{"compound": "Zr6CN4O", "space_group": "C2", "system": "(001) in-plane biaxial strain of -3%", "method": "r2SCAN", "lattice constant a [Å]": 5.473, "lattice constant b [Å]": 9.498, "lattice constant c [Å]": 5.752, "density [g/cm³]": 7.391, "mean distance to the nearest neighbour [Å]": 2.234, "shortest distance from C to its first shell of neighbours [Å]": 2.214}
{"compound": "C3H6MoN2O6", "space_group": "P2_1/m", "method": "r2SCAN+rVV10", "lattice constant a [Å]": 7.343, "lattice constant b [Å]": 6.635, "lattice constant c [Å]": 8.361, "density [g/cm³]": 2.337, "mean distance to the nearest neighbour [Å]": 1.219, "β of the conventional cell [°]": 113.9}
{"compound": "ordered Sn0.5Ge2.5Pb", "space_group": "Pmm2", "system": "-0.75% [001] uniaxial strain", "method": "r2SCAN", "lattice constant a [Å]": 4.273, "lattice constant b [Å]": 8.694, "lattice constant c [Å]": 6.152, "density [g/cm³]": 6.512, "mean distance to the nearest neighbour [Å]": 2.573, "shortest distance from Pb to its first shell of neighbours [Å]": 2.703}
{"compound": "Pd5As", "space_group": "C2/m", "method": "PBEsol", "lattice constant a [Å]": 5.517, "lattice constant b [Å]": 7.677, "lattice constant c [Å]": 8.421, "density [g/cm³]": 11.42, "mean distance to the nearest neighbour [Å]": 2.479, "β of the conventional cell [°]": 98.26, "experiment": "a = 5.514, b = 7.725, c = 8.427 Å (X-ray diffraction, on the paper's own axes); Pd5As (monoclinic): density 11.33 g/cm³ (single crystal, measured density)"}